Crystal  Space group  Method  net spin moment [μ_B/atom]  expt.
Ag4Cd3Zn  P4/mmm  r2SCAN  0.00  -
kagome Fe3Sn2  -  r2SCAN  1.47  net moment = 1.26 μB/atom (roughly, at 5 K, by magnetometry, on a single crystal)
KLaIn4I8  I-4  r2SCAN+rVV10  0.00  -
ZrTaN3  R-3  r2SCAN  0.00  -
ScAl7As  P4/nmm  r2SCAN  0.00  -
tetraphosphorus triselenide  Pnma  r2SCAN+rVV10  0.00  -
WPd2  Immm  r2SCAN  0.00  -
CaGaB3O7  Cmme  r2SCAN  0.00  -
β-thallium indium disulfide  -  r2SCAN+rVV10  0.00  -
RbHf2TaO7  Pnma  r2SCANh  0.00  -
BiSb2As  P4mm  r2SCAN+rVV10  0.00  -
LiCaSnCl5  P1  r2SCAN+rVV10  0.00  -
CdAs4  P41212  r2SCAN+rVV10  0.00  -
Sb2O2ClF  Pc  r2SCAN+rVV10  0.00  -
Al2Si2O7  P21/c  HSE06  0.00  -
LaScTe2  R-3m  r2SCAN  0.00  -